Q: What does LAK give for CaPdAl6 [P4/mmm, #123] (under biaxial strain of -0.8% in the (001) plane)?
A: The electronic density of states near the Fermi level (within about 0.2 eV) is 0.267 states/eV per atom.

Task: estimate the PET-MAD-S 1.6 (machine-learned potential) result for Ir7Al [Fm-3m].
Answer: minimum optical phonon frequency ω_min at the Γ point (imaginary modes negative) 71.80 cm-1

Task: estimate the DFT (LDA) result for ZrCoZn [Cmcm, #63] (-1.6% [001] uniaxial strain).
Answer: electronic density of states near the Fermi level (within about 0.2 eV) 0.591 states/eV per atom, energy difference ΔE with respect to the unstrained lattice 1.856 meV/atom and uniaxial tensile stress (negative in compression) -2.563 GPa

Task: estimate the DFT-PBEsol result for Co2ZrGe2 [I4/mmm, #139] (+1.6% biaxial strain parallel to (110), zero out-of-plane strain) (remark: without LO-TO splitting).
Answer: highest optical phonon frequency at Γ 323 cm-1

Task: estimate the PET-OMat-S (machine-learned potential) result for BaZnSi [P-6m2] (remark: without LO-TO splitting).
Answer: highest optical phonon frequency at Γ 250 cm-1

Task: estimate the DFT-HSE06 result for Ba3Ca3Bi2SbH3 [R32, #155] (under 2 GPa pressure).
Answer: calculated bandgap energy 1.11 eV

Q: What does DFT-HSE06 give for Al2Te5 [I4/m, #87] (using the In2Te5 cell parameters)?
A: The calculated bandgap energy is 1.92 eV.

Q: What does rVV10 give for IO2F [Cc, #9]?
A: The minimum optical phonon frequency ω_min at the Γ point (imaginary modes negative) is 86.37 cm-1.

When GeO2 (phase not stated) is measured, the density is 4.25 g/cm³.
Q: What does DFT-HSE06 give for GeO2 [Pa-3]?
A: The cell length a is 4.681 Å, the ρ is 6.777 g/cm³, the average nearest-neighbour interatomic distance is 1.913 Å and the minimum nearest-neighbour distance for Ge is 1.913 Å.

Q: What does DFT-r2SCAN give for Zn3CoN [P4/mmm, #123] (+1% [001] uniaxial strain)?
A: The V/N is 12.5 Å³ per atom.

Q: What does DFT (LDA) give for HfTi2Ru3 [P4/mmm, #123] (remark: doubtful: it includes the strain energy of another functional's geometry)?
A: The formation energy from the elements is -0.71 eV atom⁻¹.

Q: What does SCAN+rVV10 give for Y2CN2O2 [P-3m1, #164]?
A: The V/N is 13.8 Å³ per atom.

Task: estimate the PBEsol+SOC result for BaRuFeSe6 [P312].
Answer: net magnetic moment μ 0.15 Bohr magnetons per atom

Q: What does DFT (LDA) give for Mo2PtNi [Pmm2, #25]?
A: The V/N is 13.7 Å³ per atom.

Q: What does DFT-r2SCAN give for Ta2V2WMo [P4mm]?
A: The minimum optical phonon frequency ω_min at the Γ point (imaginary modes negative) is 18.81 cm-1.

Experiment gives KCl (Fm-3m) a band gap of 8.1 eV (threshold of recombination-luminescence excitation).
Q: What does DFT-HSE06 give for KCl [P6_3/mmc, #194]?
A: The calculated bandgap energy is 5.98 eV.

Q: What does DFT-PBEsol give for Rb2MgSnSe4 [I-4]?
A: The orientationally averaged effective hole mass (harmonic average) is 0.705 mₑ.

Task: estimate the BLYP result for ordered Mg0.5Cd0.5Te [Pm, #6].
Answer: formation energy from the elements -0.74 eV atom⁻¹

Task: estimate the r2SCAN+SOC result for Hf4PtPd [P4/mmm] (-1.2% uniaxial strain along [001]).
Answer: V/N 19.1 Å³ per atom

Task: estimate the r2SCAN+D4 result for ZnGa2S4 [I-42m].
Answer: V/N 20.4 Å³ per atom

Task: estimate the DFT-r2SCAN result for BeCdSe2 [Pna2_1, #33].
Answer: electron effective mass m* 0.19 mₑ

Task: estimate the WC result for CoIn2Cu [P4/mmm, #123] (remark: not the ground state).
Answer: net magnetic moment μ 0.18 Bohr magnetons per atom

Task: estimate the DFT-r2SCAN result for PtSe2 [Fd-3m] (on the lattice of PtS2).
Answer: average nearest-neighbour interatomic distance 2.477 Å and average nearest-neighbor distance at the 3-coordinate Se site 2.477 Å

Q: What does DFT-HSE06 give for Ca4Ag3AuP4 [Imm2, #44]?
A: The formation energy from the elements is -0.84 eV atom⁻¹.

Task: estimate the DFT-PBEsol result for TaW2MoP4 [P3m1, #156].
Answer: V/N 14.5 Å³ per atom

Task: estimate the DFT-r2SCAN result for HfIrGa5 [P4/mmm].
Answer: e-ph resistivity at room temperature (I ∥ ab) 24.32 μΩ·cm, ρc (phonon-limited, 300 K) 59.60 μΩ·cm, electron-phonon coupling constant λ 0.835 and electron mean free path at room temperature 4.387 nm

Q: What does HISS give for CoPt4Ni [P4/mmm, #123] (+2.25% [100] uniaxial strain, lateral dimensions fixed)?
A: The net magnetic moment μ is 0.77 Bohr magnetons per atom.

Task: estimate the DFT-HSE06 result for Au4Cu [I4/mmm, #139].
Answer: electronic density of states near the Fermi level (within about 0.2 eV) 0.245 states/eV per atom

Q: What does DFT-HSE06 give for BaGa [R-3m, #166] (+1.5% [11-20] uniaxial strain)?
A: The V/N is 40.3 Å³ per atom.

Q: What does DFT-PBEsol give for LiY2AuO2Te2 [P-4m2, #115] (+2.4% [100] uniaxial strain)?
A: The calculated smallest direct gap is 1.146 eV.

Task: estimate the DFT-r2SCAN result for In3N2As [P3m1, #156].
Answer: minimum optical phonon frequency ω_min at the Γ point (imaginary modes negative) 43.68 cm-1

Q: What does DFT-HSE06 give for Na2InScS4 [P-3m1, #164]?
A: The ΘD (elastic) is 345.9 K.